Computed values

L10 PdAg by DFT-PBEsol => volume 15.5 Å³ per atom
TiNbC2 (space group P4/mmm) by PET-OMAD-S (machine-learned potential) => volume 10.5 Å³ per atom
wurtzite SiGe (space group P63mc), -2.4% biaxial strain in the (0001) plane by GFN1-xTB (tight binding) => volume 22.4 Å³ per atom
Be2SeS (space group P-4m2), SL with (m, n) = (4, 4) by PET-OMAD-S (machine-learned potential) => volume 15.5 Å³ per atom
NaNCO (space group R3m), -1% biaxial strain in the (11-20) plane by AM05 => volume 14.6 Å³ per atom [experiment: unstrained NaNCO (R3m): volume = 13.93 Å³/atom (diffraction)]
B2NP (space group P-4m2), +1% strain applied along the [001] axis by DFT-r2SCAN => volume 8.8 Å³ per atom
Rb2PtC2 (space group P-3m1) by DFT-PBEsol => volume 25.7 Å³ per atom [experiment: volume = 26.08 Å³/atom (diffraction)]
ZnTe (space group F-43m), at p = 4 GPa by DFT-PBEsol => volume 26.2 Å³ per atom [experiment: ZnTe (F-43m) at ambient pressure: volume = 28.08 Å³/atom (diffraction)]